| crystal | space group | system | lab value | functional | remark | mean electronic relative permittivity | long-wavelength refractive index (mean over directions) |
|---|---|---|---|---|---|---|---|
| Sr5CaGeO8 | Immm | - | - | DFT (r2SCAN) | - | 3.419 | 1.849 |
| Sr4Y3Sc5O16 | Pm | - | - | DFT (r2SCAN) | - | 4.065 | 2.016 |
| Cd4PbS4Se | R3m | - | - | DFT-PBEsol | doubtful | 7.019 | 2.649 |
| Ag3NbSeTe3 | R3m | at the lattice parameters of K3NbSeTe3 | - | r²SCAN+D3(BJ) | doubtful | 6.824 | 2.612 |
| ordered CdSe0.75S0.25 | Amm2 | - | CdSe0.75S0.25 (alloy, P63mc): refractive index 2.38 (film, transmission) | DFT-PBEsol | doubtful | 6.991 | 2.644 |
| MgTl2SnS4 | I-42m | - | - | AK13 | - | 5.172 | 2.274 |
| Ba4RhAsBrCl | P2/m | - | - | DFT (r2SCAN) | doubtful | 6.418 | 2.533 |
| Zr2TiGeO8 | Pmmm | - | - | DFT-PBEsol | doubtful | 5.831 | 2.415 |